Simulation summary

Crystal & Symmetry & System & Method & Remark & Result & expt. \\
\hline
sodium ferrite & Pna2$_{1}$ & - & r2SCAN+U & - & volume 14 Å³ per atom & volume = 13.60 Å³/atom (diffraction) \\
Zr3Fe4Si4 & Immm & - & r2SCAN+rVV10 & - & volume 15 Å³ per atom & - \\
Nb$_{5}$B$_{6}$ & Cmmm & (010) slab & r2SCAN & - & surface energy 3.4 J/m² & - \\
Y$_{3}$Ni$_{6}$Zn$_{2}$ & Im-3m & - & r2SCAN+rVV10 & - & energy of formation -0.4 eV per atom & - \\
La$_{4}$Cu$_{3}$O$_{4}$S$_{4}$ & I-42m & - & r2SCAN & - & volume 18 Å³ per atom & - \\
MnSiB & P21/m & (011) surface & r2SCAN & - & work function 4.9 eV & - \\
ScZr$_{2}$N$_{3}$ & Immm & neutral nitrogen vacancy, N-rich limit & r2SCAN & - & defect formation energy 4.0 eV & - \\
ordered GaSb$_{0.125}$As$_{0.875}$ & F-43m & (110) slab & the study of adsorption in HSE06+D4 (starting from r2SCAN's structures) & on one of two sides that nearly tie & adsorption energy of O by HSE06+D4 1.01 eV; adsorption energy of S by HSE06+D4 -0.15 eV; adsorption energy of O less that of S by HSE06+D4 1.162 eV & - \\
Y$_{4}$CN & Imma & - & r2SCAN & - & surface energy of the lowest termination of the easiest face 1.08 J/m²; work function of the lowest termination of the easiest face 3.84 eV & - \\
α-cobalt metavanadate & C2/m & (201) slab & PET-MAD, on structures that it relaxed and DFT didn't & on (201), next to Co and O & barrier to splitting gaseous H2 by a learned potential, which relaxed the structures 0.535 eV; transition-state energy for splitting H2 by a learned potential, which relaxed the structures 0.53 eV; energy of H2's fragments side by side by a learned potential, which relaxed the structures 0.14 eV & - \\
Cu$_{5}$Ge & R32 & - & PBEsol & - & volume 12 Å³ per atom & - \\
La$_{24}$In$_{7}$BO$_{48}$ & Cm & - & r2SCANh & - & net moment 0.0 μB per atom & - \\
X2-Y2SiO5 & C2/c & - & r2SCAN & - & energy of formation -3.7 eV per atom & formation enthalpy = -2868 kJ/mol (high-temperature drop solution calorimetry) \\
tolovkite (IrSbS) & P2$_{1}$3 & (100) slab & r2SCAN+rVV10 & - & ionization potential 5.2 eV & - \\
La9Sb5O5 & P4/n & - & r2SCAN+rVV10 & - & volume 27 Å³ per atom & volume = 26.66 Å³/atom (diffraction) \\
magnesium metastannate & R3c & (10-14) slab & r2SCAN & may be polar & surface energy 2.0 J/m² & - \\